First-principles data

A neutral ruthenium vacancy in WRu [No. 187] (ruthenium-rich, 36 atoms/cell) was studied in PBEsol, where its E_form equals 3.19 eV.
The (010) surface of IrPtGeSi [Pmn21] (11.0 Å film) was studied in PBEsol, where its density of states N(E) averaged over approximately E_F ± 0.2 eV equals 0.535 states/eV per atom.
GeC₃ [No. 115] was studied in PBE, where its atomic volume equals 8.7 Å³ per atom.
CuAl₃ [No. 221] was studied in EAM (force field), where its atomic volume equals 13.7 Å³ per atom.
In experiments on ZrN (Fm-3m), the work function is 3.9 eV. a cubic ZrN(110) slab (t_film = 8.0 Å) was studied in WC, where its electron work function equals 2.78 eV.
a W₂Mo(101̄0) slab [No. 164] (t_film = 11.5 Å) was studied in LDA, where its ⟨d_NN⟩ equals 2.611 Å, its separation of the film's two opposite outermost atomic planes equals 9.894 Å and its shortest interatomic distance equals 2.527 Å.
A neutral hydrogen interstitial defect in GeSi₇ [No. 6] (periodic cell with 32 atoms) was studied in GFN1-xTB (tight binding), where its calculated widest DOS gap near the Fermi level E_F equals 0.367 eV and its calculated HOMO-LUMO gap equals 0.000 eV.
Within PBEsol, selenium substituting for chlorine in NaO₃Cl [No. 2] (substitution level 1/6) is found to have a net spin magnetic moment per cell of 1 μB and a largest local spin magnetic moment μ_spin of 0.221 μB.
Sb substituting for Se in FeSe [P4/nmm] (25% Sb) was studied in HSEsol (remark: doubtful: the cells may be in different spin or electronic states, so their differences needn't come from the stated change), where its net spin magnetic moment per cell equals 9.91 μB and its largest local spin magnetic moment μ_spin equals 2.650 μB.
Within r2SCAN+rVV10, GeSiO4 [I41md] is found to have a ΔH_f of -2.41 eV/atom.
In experiments on TaSi2 (P6222), the work function is 4.71 eV (298 K). Within LDA, a C40 TaSi₂(0001) slab (t_film = 6.6 Å) is found to have an electron work function of 4.43 eV.
In experiments on AlN (wurtzite, P63mc), the electron affinity is 1.9 eV (298 K). Within vdW-DF-cx, an AlN(101̄0) slab (t_film = 10.8 Å) is found to have an EA of 2.96 eV.
Measurements on bulk HfS2 (P-3m1) find a band gap of 1.9 eV. A two-dimensional structure of HfS₂ [No. 194] (2-layer slab) was studied in HSE06, where its calculated bandgap energy equals 1.43 eV.
Within PBE, the (10-10) surface of NbAl5 [P6322] (8.7 Å film) is found to have an electron work function of 3.92 eV.
In experiments on CoFe (Pm-3m), the volume is 11.66 Å³/atom (diffraction). CoFe [No. 221] was studied in MEAM (force field), where its atomic volume equals 11.7 Å³ per atom.
Silver substituting for copper in L10 AuCu [No. 123] (25% Ag substitution) was studied in revPBE, where its density of states N(E) averaged over approximately E_F ± 0.4 eV equals 0.270 states/eV per atom.
Sn substituting for Al (site 3 of 3) in TiTaAl6 [Cmmm] (under +1.5% of biaxial strain in the (001) plane ({110} on the underlying tetragonal axes), 1 in 24) was studied in r2SCAN, where its density of states N(E) averaged over approximately E_F ± 0.4 eV equals 0.267 states/eV per atom.
A neutral Ge vacancy (site 2 of 5) in Ge5Si7 [Cm] (36-atom cell) was studied in PBEsol, where its calculated HOMO-LUMO gap equals 0.000 eV.
Within r2SCAN, NaLi₂N₃O₆ [No. 44] (remark: doubtful) is found to have a direction-averaged hole mass m_h (harmonic mean) of 2.996 m_e.
InGa₃PAs₂Sb [No. 25] was studied in MACE-MPA-0 (machine-learned potential), where its atomic volume equals 25.8 Å³ per atom.
A sheet of In2SeS [P-3m1] (2 layers) was studied in HSE06@PBE, where its EA equals 4.33 eV.
A neutral Ta vacancy (site 2 of 3) in TaNbC2 [P3] (36-atom cell, from the pure elements) was studied in r2SCAN, where its E_form equals 6.60 eV.
A neutral aluminum self-interstitial in Zr₁₀Al₆O [No. 162] (periodic cell with 34 atoms) was studied in r2SCAN, where its density of states N(E) averaged over approximately E_F ± 0.4 eV equals 0.759 states/eV per atom.
ScIn₂GaO₆ [No. 146] was studied in PW91, where its calculated bandgap energy equals 2.23 eV.
WMoS₂Te₂ [No. 8] was studied in vdW-DF-C09, where its direction-averaged hole mass m_h (harmonic mean) equals 0.856 m_e.
a LaYO₃(112̄0) slab [No. 164] (t_film = 7.5 Å) was studied in r2SCAN+D3(BJ)-ATM, where its valence band maximum below the vacuum level equals 4.24 eV.
Within r2SCAN, a B₃NP₂(100) slab [No. 44] (t_film = 9.0 Å) is found to have a valence band maximum below the vacuum level of 5.86 eV.
Within LDA, glaserite-type K₃NaSe₂O₈ (remark: doubtful: it includes the strain energy of another functional's geometry) is found to have a ΔH_f of -1.63 eV/atom.
Experimentally, ZnS (phase not stated) has an ionisation energy of 7.5 eV (photothreshold). Within HSE06@PBE, a 2H-ZnS(101̄0) slab (t_film = 6.6 Å) is found to have a valence band maximum below the vacuum level of 6.78 eV.
SiGe7 [R3] was studied in PBE, where its ΔH_f equals 0.15 eV/atom.
a HfTiO₄(100) slab [No. 119] (t_film = 3.9 Å) was studied in PBE, where its valence band maximum below the vacuum level equals 7.22 eV.
an YTeF(100) slab [No. 129] (t_film = 12.2 Å) was studied in PBE, where its valence band maximum below the vacuum level equals 4.59 eV.